[DFT-PBE] CdZnCl4, sheet, +2% in-plane biaxial strain: ionization potential = 7.9 eV
[PW91] CaF2-type nickel disilicide: volume = 14 Å³ per atom [experimental value: volume = 13.17 Å³/atom (diffraction)]
[PET-OMat-S (machine-learned potential)] YReFe2Si2 [No. 65]: volume = 15 Å³ per atom
[DFT-PBE] PbGa2O4 [No. 9]: calculated smallest direct gap = 3.455 eV
[PET-OMat-S (machine-learned potential)] LuCo3Ag2 [No. 191]: volume = 16 Å³ per atom
[HSE06@PBE] AuBS2 [No. 122]: calculated band gap = 2.4 eV
[DFT-r2SCAN] rocksalt vanadium(IV) carbide [No. 225]: volume = 9 Å³ per atom [experimental value: volume = 9.14 Å³/atom (diffraction)]
[SevenNet-l3i5+D3(BJ) (machine-learned potential)] WMoS2Se2 [P3m1], -1.2% biaxial strain in the (0001) plane (remark: without LO-TO splitting): top optical phonon = 427 cm⁻¹